Calculated properties

| Compound | Space group | System | Functional | Remark | Highest Γ-point phonon frequency [1/cm] | experiment |
|---|---|---|---|---|---|---|
| zinc blende cadmium(II) telluride | - | +1.5% equibiaxial strain in (001), other strain components zero | DFT (PBEsol) | without LO-TO splitting | 135 | unstrained CdTe (F-43m): highest zone-centre phonon 141 cm⁻¹ (Raman scattering) |
| ordered CuIn$_{0.5}$Ga$_{0.5}$O$_{2}$ | P2/m | - | PET-MAD-S 1.6 (machine-learned potential) | without LO-TO splitting | 687 | - |
| WC-type vanadium(III) nitride | - | under uniaxial strain of +1% in the [1$\bar{1}$00] direction | GFN1-xTB (tight binding) | without LO-TO splitting | 402 | - |
| zinc blende copper monochloride | F$\bar{4}$3m | under biaxial strain of +0.75% in the (110) plane | DFT (PBE) | without LO-TO splitting | 133 | unstrained CuCl (F-43m): highest zone-centre phonon 173 cm⁻¹ (single crystal, 80 K, Raman) |
| YPtSb (yttrium platinum antimonide) | F$\bar{4}$3m | under biaxial strain of -2% in the (001) plane | PET-OMat-S (machine-learned potential) | without LO-TO splitting | 188 | - |
| ordered BiSbS$_{1.5}$Te$_{1.5}$ | Cm | - | MACE-MPA-0+D3(BJ) (machine-learned potential) | without LO-TO splitting | 231 | - |
| ordered Mg$_{0.375}$Cd$_{0.25}$Zn$_{0.375}$Se | Cmm2 | - | PET-OMat-S (machine-learned potential) | without LO-TO splitting | 309 | - |
| Ba$_{2}$O$_{6}$SnZr | Fm$\bar{3}$m | - | DFT (PBEsol) | without LO-TO splitting | 771 | - |
| ordered Cd$_{0.5}$Hg$_{0.5}$S$_{0.5}$Te$_{0.5}$ | P3m1 | - | revPBE | without LO-TO splitting | 229 | - |
| B$_{4}$N$_{3}$P | P$\bar{4}$3m | - | DFT (PBEsol) | without LO-TO splitting | 1161 | - |
| CuNaTe | P4/nmm | - | PET-OMAD-S (machine-learned potential) | without LO-TO splitting | 168 | - |
| Mg3ZnO4 | P4/mmm | -2.4% uniaxial strain along [001] | DFT (PBE) | without LO-TO splitting | 622 | - |
| AsGa$_{2}$N | P$\bar{4}$m2 | - | PET-OMat-S (machine-learned potential) | without LO-TO splitting | 443 | - |
| 2H-Si$_{0.5}$Ge$_{0.5}$ | - | under uniaxial strain of -0.75% in the [1$\bar{1}$00] direction | DFT-LDA | without LO-TO splitting | 416 | Si0.5Ge0.5 (diamond-type random alloy, Fd-3m): highest zone-centre phonon 490 cm⁻¹ (film, 300 K, Raman scattering) |
| LaO$_{3}$Sc | C2/c | - | MACE-MPA-0 (machine-learned potential) | without LO-TO splitting | 662 | - |
| ordered AlP$_{0.25}$As$_{0.75}$ | Amm2 | - | GFN1-xTB (tight binding) | without LO-TO splitting | 393 | - |
| Ba$_{2}$O$_{6}$SnTi | Fm$\bar{3}$m | at 2 gigapascals | rigid-ion Morse (force field) | without LO-TO splitting | 814 | - |
| ordered CdS$_{0.5}$Se$_{0.5}$ | P$\bar{4}$m2 | - | DFT-LDA | without LO-TO splitting | 260 | - |
| AgAl$_{2}$Ti | P4/mmm | - | EAM (force field) | doubtful: it relaxed to a cell whose proportions differ from the given one's by over 8%; without LO-TO splitting | 273 | - |
| FeLa$_{2}$O$_{4}$ | I4/mmm | - | PET-OMat-S (machine-learned potential) | without LO-TO splitting | 673 | - |
| Bi$_{2}$HfMgO$_{6}$ | R3 | - | MACE-MPA-0 (machine-learned potential) | without LO-TO splitting | 650 | - |
| ordered Ge$_{0.375}$Si$_{0.625}$ | Pmm2 | +4.5% equibiaxial strain in (001), other strain components zero | SevenNet-0 (machine-learned potential) | without LO-TO splitting | 367 | - |
| Cu$_{2}$NiPt | Cmmm | - | PET-OMat-S (machine-learned potential) | without LO-TO splitting | 260 | - |
| K2TaNbO6 | Fm-3m | - | DFT (PBEsol) | without LO-TO splitting | 900 | - |
| TaW$_{3}$ | P2/m | - | EAM (force field) | without LO-TO splitting | 219 | - |
| HfMoN2 | P-6m2 | +1% biaxial strain in the (0001) plane | PET-MAD-S 1.6 (machine-learned potential) | without LO-TO splitting | 639 | - |
| osbornite (titanium(III) nitride) | - | under uniaxial strain of -1.5% in the [001] direction | r2SCAN meta-GGA | without LO-TO splitting | 566 | - |
| CoNi$_{9}$Pt$_{2}$ | P4/mmm | - | PET-OMat-S (machine-learned potential) | without LO-TO splitting | 268 | - |
| La2AuZn | P4/mmm | - | PET-OMat-S (machine-learned potential) | without LO-TO splitting | 109 | - |
| ordered In$_{0.5}$Al$_{0.5}$Sb | P3m1 | in the InGaSb$_{2}$ lattice | revPBE | without LO-TO splitting | 292 | - |
| ordered Sn$_{0.75}$Ge$_{0.25}$ | P$\bar{4}$m2 | under biaxial strain of -1.6% in the (001) plane | GFN1-xTB (tight binding) | without LO-TO splitting | 226 | - |
| Cu$_{3}$MgO$_{4}$ | P3m1 | - | PET-OMat-S (machine-learned potential) | without LO-TO splitting | 564 | - |